Calculated properties

formula; symmetry; system; method; remark; result; expt.
monoclinic ordered Ga₁.₅Al₀.₅O₃; Cm; uniaxial [010] strain of -1%; GFN1-xTB (tight binding); -; "strain-induced change in total energy 0.623 meV per atom; stress along the uniaxial loading direction (positive for tension) -1.799 GPa"; -
Hg6PAs3; R-3m; -; LAK; -; density of states at the Fermi energy 0.393 states/eV per atom; -
orthorhombic Nb₅TaN₆; Pmm2; uniaxial [100] strain of -2%; MACE-MPA-0 (machine-learned potential); -; "strain-induced change in total energy 7.192 meV per atom; stress along the uniaxial loading direction (positive for tension) -10.63 GPa"; -
orthorhombic VMoP₂; Imm2; -; GGA-PBE; -; cell volume per atom 14.0 A^3/atom; -
TaFe6Si6; P6/mmm; -; PW91; not the ground state; magnetic moment per atom 0.59 μ_B/atom; -
NaZn2; Fd-3m; at 2.5 GPa; GGA-PBE; "doubtful; without LO-TO splitting"; highest optical phonon frequency at Γ 202 1/cm; -
orthorhombic Ge₂SiC; Pmm2; at p = 3 GPa; vdW-DF-cx; -; average DOS within approximately ±0.2 eV of the Fermi level 0.142 states/eV per atom; -
NbIr; P4/mmm; -; SevenNet-l3i5 (machine-learned potential); -; cell volume per atom 16.2 A^3/atom; volume 15.66 Å³/atom (diffraction)
orthorhombic ordered Si₀.₅Ge₀.₂₅Sn₀.₂₅; Pmm2; +3% (001) biaxial strain, out-of-plane dimension fixed; GGA-PBE; -; frequency of the lowest Γ-point optical mode (negative values denote imaginary frequencies) 85.13 1/cm; -
rutile germanium(IV) oxide; P4₂/mnm; -; r²SCAN; -; "GH 151.9 GPa; VRH-averaged elastic modulus E 380.3 GPa; c11 342.2 GPa; c12 188.4 GPa; c13 177.6 GPa"; shear modulus 150.9 GPa (rutile, 293 K, Hill average of single-crystal elastic constants, ultrasonic pulse), Young's modulus 378 GPa (tetragonal), C11 337.2 GPa (single crystal, ultrasonics), C12 188.2 GPa (single crystal, ultrasonics), C13 187.4 GPa (rutile structure, 298 K)
trigonal magnesium germanium nitride; P3m1; (0001) plane strained biaxially by +1%; LDA; -; cell volume per atom 11.9 A^3/atom; -
gallium monoarsenide; -; two-dimensional (2D) nanosheet; r2SCAN+D4; -; ionisation energy 5.39 eV; -
CrTiCN; Cm; -; revTPSS; doubtful: it includes the strain energy of another functional's geometry; E_form -0.83 eV per atom; -
Nb2CSn MAX phase; P63/mmc; -; GGA-PBEsol; -; average DOS within approximately ±0.2 eV of the Fermi level 0.435 states/eV per atom; -
hexagonal SnTiW₂S₈; P6̄m2; -; GFN1-xTB (tight binding); doubtful: it relaxed to a cell whose proportions differ from the given one's by over 8%; average DOS within approximately ±0.4 eV of the Fermi level 0.305 states/eV per atom; -
tetragonal Hf₂LaRbO₆; P4/mmm; -; GGA-PBE; -; frequency of the lowest Γ-point optical mode (negative values denote imaginary frequencies) -69.67 1/cm; -